Calculations on N<sub>3</sub>Ti<sub>2</sub>W<sub>2</sub> (space group I4/mmm) with vdW-DF-cx (remark: doubtful: it includes the strain energy of another functional's geometry) yield a heat of formation of -1.4 eV atom⁻¹. With optB86b-vdW, we obtain for CdS<sub>4</sub>Se<sub>2</sub>Zn<sub>5</sub> (space group P3m1) a calculated electronic band gap of 0.8 eV. With GGA-PBEsol, we obtain for CHfNbS (space group P-6m2) a compression modulus of 204 GPa. Calculations on HfVI6 (space group P-31m) with rVV10 (remark: not the ground state; without LO-TO splitting) yield an ω<sub>max</sub>(Γ) of 199 1/cm. Calculations on AlCo<sub>7</sub> (space group Fm-3m) with SCAN yield a magnetic moment of 1.4 μ_B/atom. Experiment gives IrTa (Pmma) a volume of 15.47 Å³/atom (diffraction). Calculations on IrTa (space group Cmmm) with GGA-PBEsol yield a cell volume per atom of 16 Å³ per atom. With PET-OMat-S (machine-learned potential), we obtain for SrLaCo2N2 (space group P-4m2) a softest optical mode frequency at q = 0 (negative if unstable) of 91.79 1/cm. Calculations on LaO<sub>2</sub>Sc (space group R-3m) with GGA-PBEsol yield a cell volume per atom of 19 Å³ per atom. Calculations on Cd<sub>2</sub>Se<sub>3</sub>Zn (space group Cc) with PET-OMat-S (machine-learned potential) yield a cell volume per atom of 28 Å³ per atom. Calculations on Na2ScAsS4 (space group P2/m) (on the lattice of Na2ScSbS4) with LDA yield a calculated electronic band gap of 1.4 eV. Calculations on CsLi<sub>2</sub>O<sub>4</sub>RbZn<sub>2</sub> (space group C222) (under uniaxial strain of +2% in the [001] direction, other dimensions fixed) with r²SCAN+D3(BJ)-ATM yield a softest optical mode frequency at q = 0 (negative if unstable) of 47.64 1/cm, a mean electronic dielectric constant ε<sub>∞</sub> of 3.422 and a directionally averaged long-wavelength refractive index of 1.850. With LDA, we obtain for AgScSe<sub>2</sub> (space group R-3m) a heat of formation of -1.1 eV atom⁻¹. With MACE-MPA-0 (machine-learned potential), we obtain for GaGePtRu (space group F-43m) (remark: without LO-TO splitting) an ω<sub>max</sub>(Γ) of 174 1/cm. With HSE, we obtain for LiO<sub>6</sub>ScSn<sub>2</sub> (space group R3) (uniaxial strain ∥ [0001]: +1.2%) a calculated E<sub>g</sub> (direct) of 4.433 eV, an energy relative to the unstrained structure of 1.041 meV per atom and a uniaxial stress (tension positive) of 2.428 GPa. With SevenNet-0 (machine-learned potential), we obtain for IrPS (space group P2<sub>1</sub>3) (under uniaxial strain of +3.6% in the [001] direction, other dimensions fixed) a softest optical mode frequency at q = 0 (negative if unstable) of 74.71 1/cm. Calculations on MgHg6Se5Te2 (space group R3m) with rev-vdW-DF2 yield a calculated electronic band gap of 0.0 eV.